Calculations on Nb2CuCo (P4/mmm) with DFT-PBE yield a calculated band-gap energy of 0.00 eV.
Calculations on Rb3Cl2Br (P-3m1) with PBE0@PBE yield a calculated band-gap energy of 6.44 eV.
With DFT-PBE, we obtain for Ga3Sb2P5 (Cm) (on the lattice of Ga3Al2P5) (remark: doubtful: a control may not isolate what it is meant to, or may not be quite as described) a calculated band-gap energy of 0.00 eV.
With DFT-HSE06, we obtain for Sr2In2O5 (Ima2) (on the lattice of Ba2In2O5) a calculated band-gap energy of 2.07 eV.
With PW91, we obtain for clinopyroxene magnesium metagermanate (C2/c) (on the lattice of MgSiO3) a calculated band-gap energy of 3.30 eV. Experiment gives unstrained MgGeO3 (Pbca) an optical gap of 5.68 eV (polycrystal, 295 K, diffuse reflectance).
Calculations on Ni3PtSi4 (Pm) (+4.5% shear strain between [100] and [010]) with DFT (LDA) yield a calculated band-gap energy of 0.00 eV.
With DFT-PBE, we obtain for Sc2O3 (R-3c) a calculated band-gap energy of 4.14 eV. In experiments on Sc2O3 (cubic, Ia-3), the band gap is 6.0 eV.
Calculations on TiCrN2 (P4/mmm) (+2.4% biaxial strain in the (110) plane) with r²SCAN+rVV10 yield a calculated band-gap energy of 0.00 eV.
With GW (G0W0 from PBEsol), we obtain for AlBN2 (P3m1) a calculated band-gap energy of 3.05 eV.
Calculations on WMoNbO9 (P4mm) with r²SCAN+rVV10 yield a calculated band-gap energy of 0.00 eV.
Calculations on Al3P2As (Pmm2) (+2.4% shear strain between [001] and [100]) with DFT-PBE yield a calculated band-gap energy of 1.24 eV.
With revPBE+SOC, we obtain for hexagonal cadmium telluride (-1% biaxial strain in the (11-20) plane) a calculated band-gap energy of 0.62 eV. In experiments on CdTe (P63mc), the band gap is 1.47 eV (film, UV-Vis absorption).
With HSE06@PBE, we obtain for WMo3Te8 (Pmm2) (+1% uniaxial strain along [100], other dimensions held) a calculated band-gap energy of 1.10 eV.
Calculations on Hg3SSeTe (Imm2) (on the lattice of Cd3SSeTe) with DFT (LDA) yield a calculated band-gap energy of 0.00 eV.
With revPBE, we obtain for Ag3AuCu2Sn2 (Pm) a calculated band-gap energy of 0.00 eV.
With DFT (LDA), we obtain for GaAlAsSb (P3m1) (at 2 GPa) a calculated band-gap energy of 0.00 eV.